## intermetallic Ca<sub>5</sub>Cu (space group P4/mmm)
PET-OMAD-S (machine-learned potential) results
highest zone-centre vibration of the computed cell: 185.8 cm⁻¹

## Heusler TaRu2Al (space group Fm-3m)
PBEsol+DMFT results
largest lasting moment of a d shell in the paramagnet: 0.057 μB
largest instantaneous moment of a d shell: 1.436 μB

## CaF2-type NiSi<sub>2</sub>, shear strain of +4.5% between the [110] and [001] directions
PBEsol+DMFT results
theoretical band gap: 0.0 eV

## intermetallic Sc<sub>2</sub>RuIn (space group P4/mmm), external pressure of 1.5 GPa
hybrid DFT (HSE06) results
volume: 19 Å³/atom
observed: Sc2RuIn (P4/mmm) at ambient pressure: volume 19.23 Å³/atom (293 K, diffraction)